- rock-salt SrS (Fm-3m), at 1.5 GPa: TPSS electron effective mass 0.40 m0
- Ti2MnFe (P4/mmm), +1.5% biaxial strain in the (001) plane: PBE+D2 DOS near E_F (about ±0.2 eV) 0.623 states/eV per atom, ⟨v_F⟩ 3.878 10⁵ m/s, spin polarisation near the Fermi level -49.87 %, highest spin moment of any atom 0.797 μ_B
- BiO₃Sc (R3c), under biaxial strain of -1.5% in the (0001) plane, other dimensions fixed: DFT (PBE) (remark: doubtful) m_h* (harmonic average over directions) 2.224 m0
- Al₄CoCu₃ (P3m1): PET-OMat-S (machine-learned potential) elastic modulus C44 33.86 GPa, ν (Hill average) 0.343, polycrystalline longitudinal sound velocity 5.410 km s⁻¹, transverse acoustic velocity v_T in polycrystalline form 2.643 km s⁻¹, θ_D from the mean sound velocity 370.2 K
- AgNb₃PtW₃ (Pmmm): r2SCAN+SOC atomic volume 16.7 Å³ per atom
- AgAu₂Sn (Pmm2): DFT-LDA atomic volume 17.8 Å³ per atom
- FeNbO₄ (F222): PBE+U total magnetic moment per atom 0.00 μB per atom
- rutile O₂Ti (P4₂/mnm): DFT-LDA (remark: doubtful: it includes the strain energy of another functional's geometry) energy relative to the P42/nmc phase -89.45 meV per atom
- AgCuK₄P₂ (C2/m): DFT (PBE) electron effective mass 0.39 m0
- Cs2AgScF6 (Fm-3m), on the lattice of Cs2AgGaF6: MACE-MPA-0 (machine-learned potential) Hill shear modulus 15.12 GPa, Hill Young's modulus E_H 41.19 GPa, elastic modulus C11 66.89 GPa, elastic modulus C12 41.17 GPa, elastic modulus C44 16.85 GPa, ν (Hill average) 0.362
- FeMgO₂ (P4/mmm): DFT (PBE) density ρ 4.529 g/cm^3, mean nearest-neighbour distance 2.009 Å, unit-cell parameter a 3.774 Å, c 2.887 Å, ⟨d⟩ from the Mg site to its 8 NNs 2.376 Å
- BaH₂ (Pnma): DFT (PBE) atomic volume 18.5 Å³ per atom [measured: volume = 18.54 Å³/atom (diffraction)]
- PbCaO2 (Pmma): DFT (PBE) B_0 44 GPa
- Gd2TiN3 (Immm), +2% biaxial strain in the (100) plane, other dimensions held: DFT (PBEsol) mean nearest-neighbour distance 2.272 Å, shortest Ti–neighbor distance in the first coordination shell 2.197 Å, longest Ti–X distance (X = first-shell neighbor) 2.405 Å
- CuCo2P2I2 (F-43m): DFT (PBE) highest spin moment of any atom 0.412 μ_B
- O₉Pb₃TiZr₂ (Pm), under biaxial strain of +2% in the (001) plane: DFT (PBEsol) theoretical min. direct gap 2.692 eV
- GdPt4In (F-43m), +0.75% biaxial strain in the (001) plane: DFT (PBEsol) DOS near E_F (about ±0.2 eV) 0.569 states/eV per atom, spin polarisation near the Fermi level -1.41 %, highest spin moment of any atom 6.915 μ_B, energy relative to the unstrained structure 1.312 meV per atom, mean in-plane stress (negative in compression) 1.530 GPa
- KCo2In9 (P6/mmm), at 1 GPa: PET-MAD-S 1.6 (machine-learned potential) atomic volume 23.0 Å³ per atom [measured: KCo2In9 (P6/mmm) at ambient pressure: volume = 23.63 Å³/atom (293 K, diffraction)]
- AgSn₃ (P6̄m2): DFT-LDA theoretical E_g 0.00 eV
- CdZnCl4 (C2/m): LDA (VWN) theoretical E_g 3.35 eV
- bcc Fe: DFT (PBE) DOS near E_F (about ±0.2 eV) 0.969 states/eV per atom, ⟨v_F⟩ 3.975 10⁵ m/s, spin polarisation near the Fermi level 46.42 %, Hill shear modulus 85.07 GPa, Hill Young's modulus E_H 222.1 GPa, elastic modulus C11 279.4 GPa [measured: shear modulus = 84 GPa (α, bcc), Young's modulus = 197 GPa (298 K), C11 = 241 GPa (α, 298 K)]
- epsilon-FeSi (P213), at 4 GPa: HSE06 hybrid DFT (remark: doubtful: the step to a band edge, which was taken from another method's bands, may not hold here) theoretical E_g 1.40 eV [measured: FeSi (B20 (ε), P213) at ambient pressure: band gap = 0.05 eV]
- O₆SnSr₂Ti (I4/m), under biaxial strain of -0.5% in the (001) plane: DFT (PBEsol) theoretical min. direct gap 3.100 eV
- V3O4 (Fd-3m), +2.4% biaxial strain in the (001) plane: MS2 DOS near E_F (about ±0.4 eV) 0.311 states/eV per atom, spin polarisation near the Fermi level 97.43 %, highest spin moment of any atom 2.217 μ_B, energy relative to the unstrained structure -10.86 meV per atom, mean in-plane stress (negative in compression) 1.623 GPa
- AlO₂Pb (P6₃/mmc): MACE-MPA-0 (machine-learned potential) ΔE_f -1.48 eV atom⁻¹
- CaCo₂O₄ (Fd3̄m): WC atomic volume 10.6 Å³ per atom
- WMo5C6 (Amm2): MACE-MPA-0 (machine-learned potential) min. optical phonon freq. at Γ (imag. as negative) 127.0 1/cm
- ScAlN2 (C2/m), -3% uniaxial strain along [001]: PET-OMat-S (machine-learned potential) atomic volume 9.9 Å³ per atom
- MoN₂Ta (P3m1): DFT-LDA theoretical E_g 0.00 eV
- WRuN2 (P3m1): PET-MAD-S 1.6 (machine-learned potential) (remark: without LO-TO splitting) ω_max(Γ) 670 1/cm
- S₂W, freestanding sheet: DFT (PBE) theoretical min. direct gap 1.832 eV
- ordered Zn₀.₇₅Hg₀.₂₅Te (Amm2), Ima2 ordering: MACE-MPA-0 (machine-learned potential) atomic volume 31.5 Å³ per atom